DFT results

Task: estimate the r2SCAN+rVV10//rev-vdW-DF2 result for the CHCCHCCH/Mo(110) adsorption system (remark: the same calculation in rev-vdW-DF2 missed its lab check).
Answer: formation energy relative to CH4(g) and H2(g) 3.89 eV

Task: estimate the scalar-relativistic Hartree-Fock result for the barium–iridium neutral-atom pair in isolation (lowest electronic state found, head-on collision, vs. center-of-mass energy) (remark: not checked against measurements; lacks spin-orbit coupling, which matters here).
Answer: distance of closest approach r0 at E = 3 eV 1.960 Å, distance of closest approach r0 at E = 10 eV 1.737 Å, distance of closest approach r0 at E = 30 eV 1.522 Å and distance of closest approach r0 at E = 100 eV 1.265 Å

Q: What does scalar-relativistic ωB97M-V give for the rubidium–bismuth neutral-atom pair in isolation (state: lowest found, energy reference: free atoms) (remark: not checked against measurements; lacks spin-orbit coupling, which matters here)?
A: The interatomic potential energy U(r) at r = 1.8 Å is 15.09 eV, the interatomic potential energy U(r) at r = 2 Å is 7.372 eV, the interatomic potential energy U(r) at r = 2.2 Å is 3.536 eV, the interatomic potential energy U(r) at r = 2.4 Å is 1.646 eV, the interatomic potential energy U(r) at r = 2.6 Å is 0.436 eV and the interatomic potential energy U(r) at r = 2.8 Å is -0.335 eV.

Q: What does r2SCAN on r2SCAN+rVV10 geometries give for the adsorbed product of the step O-H* + O-Hf(NEtMe)3* → (O)2Hf(NEtMe)2* + HNEtMe (earlier: Hf(NEtMe)4 binds at O-H and loses NEtMe as HNEtMe) on hydroxylated (0001) surface of α-Al2O3 with a bridging OH density of 15.3 nm⁻² (0.73 nm⁻² coverage) (remark: the product may have lower forms)?
A: The change in the vacuum energy level from the adsorbate-free to the adsorbate-covered surface is 0.31 eV.

Q: What does ωB97M-V/SMD//B3LYP-D4 give for the aqueous cleavage of the Si-Si bond of Si(OSiH3)3-SiH3 (a cluster model of silicon under its native oxide) by HF2⁻ (3 further explicit waters, etchant at 1 mol/L, associative path) (remark: this method missed its lab check; the change with temperature is unreliable; B3LYP-D4 and ωB97M-V disagree, so the saddle may be misplaced)?
A: The overall free-energy barrier ΔG‡ (80 °C, largest climb from the reactants or any earlier minimum) is 87.7 kJ mol⁻¹ and the log10(k_Eyring/s⁻¹) per bond at 80 °C with 1 mol/L etchant is -0.1.

Q: What does a collision-limit estimate on ωB97M-V//PBE0-D3(BJ) give for the gas-phase reaction AsMe → As + Me (remark: not checked against measurements)?
A: The upper limit of log10 k∞ (k∞ in s⁻¹) at 200 °C is -10.2, the upper limit of log10 k∞ (k∞ in s⁻¹) at 300 °C is -5.6 and the upper limit of log10 k∞ (k∞ in s⁻¹) at 400 °C is -2.4.

Q: What does rev-vdW-DF2 on r2SCAN+rVV10 geometries give for one Kr atom in hydrogenated amorphous silicon nitride (SiN:H) with 20% H (modelled as Si44N62H26) (at one cell's lowest site, centred 3.13 Å from the nearest atom of the undisturbed glass, closest contact Kr to H 3.13 Å) (remark: not checked against measurements; the glass is a bond-switching model)?
A: The E_sol (vs. free gas, < 0 if bound) is -0.39 eV.

Task: estimate the r²SCAN result for silica (P3121) (α-quartz phase, tensile loading in the [10-10] direction, remaining stresses relaxed to zero).
Answer: true stress σ at a tensile strain of 12.5% 14.1 GPa, true stress σ at a tensile strain of 15% 18.6 GPa, true stress σ at a tensile strain of 17.5% 23.4 GPa, true stress σ at a tensile strain of 20% 28.3 GPa, true stress σ at a tensile strain of 22.5% 33.2 GPa and true stress σ at a tensile strain of 25% 38.3 GPa

Task: estimate the PBE0-D3(BJ) on r2SCAN+rVV10 geometries result for one Cl2 molecule in PSG with a 1:8 P:Si atomic ratio (modeled as Si32P4O74) (single-cell bottleneck, center-to-nearest-atom distance 2.1 Å in the pristine glass, closest approach 2.73 Å between Cl and O) (remark: not checked against measurements; the glass is a bond-switching model; what the saddle joins is unconfirmed; the top is approximate, as no saddle converged).
Answer: bottleneck energy of the easiest permeation path through the glass, relative to the permeant in vacuum 1.14 eV and activation energy for diffusion, from the most stable site to the top of the easiest path through the glass 1.58 eV

Task: estimate the HSE06 result for Ge_In with added H near the a-HfO2/a-In2O3 interface (3.1 Å from interface 1 on the amorphous In2O3 side) (remark: one site in one model).
Answer: total spin magnetization in charge state +4 0.00 μB

Q: What does r2SCAN+rVV10//rev-vdW-DF2 give for the reaction Ru(EtCp)2* → Ru(EtCp)* + (EtCp)* on Ru(0001) precovered with 10.1 H per nm² (1.59 nm² cell) (remark: the same calculation in rev-vdW-DF2 missed its lab check on clean surfaces' barriers; the search may have missed a lower arrangement of the layer; DFT didn't follow the whole path)?
A: The activation energy (Ea) relative to the adsorbed reactant state is 1.55 eV.

Task: estimate the PBEsol result for delta-Ga3Ni5 (a < b setting).
Answer: unit cell dimension a 6.6695 Å, b-axis length 7.4281 Å and c 3.6923 Å
When it is measured, a = 6.72, b = 7.53, c = 3.77 Å (diffraction, on the paper's own axes).

Q: What does transition-state theory with Eckart tunneling on PW6B95-D3(BJ)//ωB97X-D3(BJ) give for the homogeneous gas reaction in which NbBr5 and SiH2Cl2 swap ligands to yield NbBr4Cl and SiH2BrCl (remark: not checked against measurements)?
A: The log10 rate constant (cm3 molecule-1 s-1, 100 °C, high-P limit) is -24.1, the log10 rate constant (cm3 molecule-1 s-1, 200 °C, high-P limit) is -22.2, the log10 rate constant (cm3 molecule-1 s-1, 300 °C, high-P limit) is -21.0 and the log10 rate constant (cm3 molecule-1 s-1, 400 °C, high-P limit) is -20.0.

Q: What does r2SCAN+rVV10 give for the band of the Ge-B stretch of BH2 bonded to Ge and Si (mixed with the Si-B stretch of BH2 bonded to Ge and Si; motion of the slab's own bonds; one mode per cell) at the reacting site after the step B2H6(g) → BH3* + BH3(g) (at the two atoms of one dimer (bare Si and bare Ge)) on otherwise H-terminated Si(001)-2×1 (simulation cell of 2.4 nm²) (remark: the product may have lower forms)?
A: The harmonic vibrational frequency is 507 cm-1 and the harmonic wavenumber ν̃ of the deuterated analogue (D instead of H) is 476 cm-1.

Task: estimate the HSE06 result for vacant O site in low-density amorphous InGaZnO4 (mass density 5.24 g/cm³) (simulation cell of 168 atoms, sample ID 3, Fermi level at the conduction band bottom, energies vs. ½O2) (remark: a learned potential made the glass; not checked against measurements).
Answer: E_form (q = 0, most stable site) 2.16 eV

Q: What does PBE0-D3(BJ)/SMD//B3LYP-D4 with no outer waters give for the aqueous conversion of [Ta(C6H4O2)2(OH)(H2O)2] (pentagonal bipyramidal, singlet, ligand bound by 4 phenolic O) to [Ta(C6H4O2)2(OH)(H2O)] (octahedral, singlet, ligand bound by 4 phenolic O) (balanced by liquid water; ligand, in any protonation state: catecholate) (remark: not checked against measurements)?
A: The standard Gibbs free energy change at 25 °C is -8.6 kJ mol⁻¹.

Task: estimate the r²SCAN result for vacancy-compensated Pbcn-HfO2 containing 6.25 at.% Y and 3.12 at.% Ti on a cation basis with 1.56% of its O sites empty (fully relaxed Hf29Y2TiO63 supercell, one special quasi-random structure) (remark: not checked against measurements).
Answer: shortest pseudocubic lattice parameter 4.935 Å, intermediate axis length of the pseudocubic unit cell 5.238 Å and long-axis lattice parameter of the pseudocubic cell 5.732 Å

Q: What does LAK on r2SCAN geometries give for antimony-doped Si3Ge (P-4m2) containing 7.5×10²⁰ cm⁻³ of substitutional Sb_Ge (6.25% of that sublattice) (ordered alloy, neutral dopants in a periodic supercell, undoped r2SCAN lattice parameters, without SOC) (remark: not checked against measurements; the sampled k-points may miss some valleys)?
A: The εF − εc is 0.421 eV.

Task: estimate the r²SCAN result for the 24 Zn atoms in a-In–Ga–Zn–O with cation ratio In:Ga:Zn = 4:2:3 (pristine, quenched model 2) (remark: not checked against measurements; a learned potential made the glass).
Answer: site-averaged Zn 1s binding energy shift ΔEB neglecting final-state effects for the 18 atoms with a first coordination shell of 4 O, relative to the overall Zn average 0.03 eV and site-averaged Zn 1s binding energy shift ΔEB neglecting final-state effects for the 6 atoms with a first coordination shell of 5 O, relative to the overall Zn average -0.08 eV

Q: What does rev-vdW-DF2 give for the reaction Co(acac)3(g) + 3 Al(CH3)2Cl(g) → CoAl(s) + 1/2 AlCl3(g) + 3/2 AlCl(g) + 21/4 C2H4(g) + 6 CO(g) + 9/2 CH4(g) (acac: acetylacetonate) (remark: this method missed its lab check, putting depositions too far uphill)?
A: The electronic energy change of the reaction, ΔE is 10.34 eV, the ΔrG at 200 °C, pi = 1 bar for every gas is 0.07 eV, the ΔrG at 300 °C, pi = 1 bar for every gas is -1.87 eV and the ΔrG at 400 °C, pi = 1 bar for every gas is -3.78 eV.

Q: What does HSE06 give for polar orthorhombic (Pca21) Hf0.5Zr0.5O2 with Al on 3.12% of the cation sites and Ta on 3.12% of the cation sites (fully relaxed Hf15Zr15AlTaO64 supercell, one special quasi-random structure) (remark: not checked against measurements)?
A: The a-axis length is 5.258 Å, the b-axis length is 5.027 Å and the lattice parameter c is 5.060 Å.

Task: estimate the ωB97M-V//ωB97X-D3(BJ) result for the formation of TiF3 and CH3F from TiF4 and CH3 via gas-phase abstraction.
Answer: Eckart tunnelling factor κ at 100 °C for the highest TS 2.3, Eckart tunnelling factor κ at 200 °C for the highest TS 1.6, Eckart tunnelling factor κ at 300 °C for the highest TS 1.4 and Eckart tunnelling factor κ at 400 °C for the highest TS 1.3

Q: What does ωB97M(2) with measured sublimation enthalpies give for RhCl(CO)2 + 1/3 Al(CH3)3 → Rh + 1/3 AlCl3 + 1/2 C2H6 + 2 CO (Rh solid, all other species in the gas phase) (remark: the same calculation in ωB97M-V missed its lab check)?
A: The ΔrH(298 K) is -1.54 eV.

Q: What does r²SCAN give for a non-defective In–O bond near the a-Al2O3/In2O3(001) (bixbyite) interface (0.3 Å into the amorphous Al2O3 from interface 1, total charge 0, reaction: In-O + H2 → In-H + H-O) (remark: one path at one site in one model; the bonds that change differ from those named; not checked against measurements)?
A: The energy barrier from the initial state to the transition state is 0.23 eV.